First-principles data

Bi2Sb2Se3Te3 (R3m), -3% biaxial strain in the (0001) plane, other dimensions held by PBE+D3(BJ) (remark: doubtful: the gap is so narrow that the bands may be inverted) -> hole mass (harmonic mean over directions) 0.257 m_e
SrFeNO2 (P4/mmm) by GGA-PBE -> volume 11 Å³/atom
Fe5B2Si (I4/mcm) by GGA-PBE -> net magnetic moment 1.1 μB/atom; vs measured: saturation moment per atom = 1.133 μB (tetragonal Cr5B3 type, ceramic, 5 K, SQUID magnetometry)
trigonal HfSnS₃Se (#156) by PBE0@PBE -> computed band gap 1.9 eV
tetragonal PtS (#131) by GGA-PBEsol -> volume 18 Å³/atom; vs measured: volume = 18.36 Å³/atom (diffraction)
monoclinic ZrHf₃Si₄ (#6), under biaxial strain of +2.4% in the (001) plane, other dimensions fixed by PET-OMat-S (machine-learned potential) -> energy relative to the unstrained cell 20.18 meV/atom, mean in-plane stress, positive in tension 7.414 GPa
ScTaO4 (P-4m2) by LDA (VWN) (remark: doubtful) -> mean electron effective mass 0.62 m_e
tetragonal MgVPCl (#123), -2.25% (001) biaxial strain by GGA-PBE -> net magnetic moment 0.0 μB/atom
tetragonal ZrSiO₄ (#115) by GGA-PBE -> mean electron effective mass 0.34 m_e
ZrHfO4 (P-4m2), +3.6% uniaxial strain along [110] by GGA-PBE -> volume 12 Å³/atom
trigonal WMo₃S₇Se (#156), +2% (0001) biaxial strain by HSE06@PBE -> computed band gap 0.8 eV
tetragonal Pb₂Rh (#140) by GGA-PBEsol -> volume 22 Å³/atom; vs measured: volume = 21.64 Å³/atom (diffraction)
monoclinic Zr₆GaAl₅ (#12) by LDA -> density of states within about 0.4 eV of the Fermi level 0.700 states/eV per atom
monoclinic La₄Y₂O₉ (#12), at p = 15 GPa by GGA-PBE (remark: doubtful) -> hole mass (harmonic mean over directions) 1.610 m_e
trigonal KZnLuH₆ (#156) by GGA-PBEsol -> lattice constant a 4.989 Å, density 5.323 g/cm³, mean distance to the nearest neighbour 1.896 Å
monoclinic GeSi₂ (#8), at p = 2 GPa by GFN1-xTB (tight binding) (remark: doubtful: the gap is so narrow that the bands may be inverted) -> hole mass (harmonic mean over directions) 0.274 m_e